Calculated properties

| compound | space group | case | experiment | method | remark | result |
|---|---|---|---|---|---|---|
| GaB2P3 | I-4m2 | - | - | DFT (PBEsol) | - | reciprocal of the direction-averaged inverse hole effective mass 0.249 m₀; modulus of rigidity (Hill average) 101.0 GPa; aggregate Young's modulus Y (VRH) 241.7 GPa; single-crystal elastic constant C11 280.4 GPa; single-crystal elastic constant C12 34.65 GPa |
| NaCl-type lutetium monosulfide | - | -0.75% biaxial strain in the (001) plane | - | DFT (PBEsol) | - | intrinsic resistivity at 300 K 19 micro-ohm cm |
| α-tin | Fd3̄m | at 1.5 GPa | Sn (Fd-3m) at ambient pressure: volume 34.19 Å³/atom (diffraction) | DFT (PBEsol) | - | V/N 34 Å³ per atom |
| CdSnS₂ | P3m1 | on the lattice of CdZnS2 | - | DFT (PBEsol) | - | DOS near E_F (about ±0.2 eV) 0.170 states/eV per atom; average Fermi velocity 4.026 10⁵ m/s |
| Al₂Cu | P3̄m1 | - | - | DFT (PBEsol) | without LO-TO splitting | top zone-centre optical mode 348 cm⁻¹ |
| Ga₃AlP₄ | R3m | on the lattice of Ga3AlAs4 | - | DFT (PBEsol) | - | average nearest-neighbor distance 2.452 Å; P-site bond length averaged over the 4 nearest neighbours 2.454 Å |
| SnSi3 | P3m1 | - | - | r2SCAN meta-GGA | - | ΔE_f 0.2 eV atom⁻¹ |
| Li₂AuSn | F4̄3m | on the lattice of Li2CuSn | - | r2SCAN meta-GGA | - | DOS near E_F (about ±0.2 eV) 0.223 states/eV per atom; average Fermi velocity 11.54 10⁵ m/s |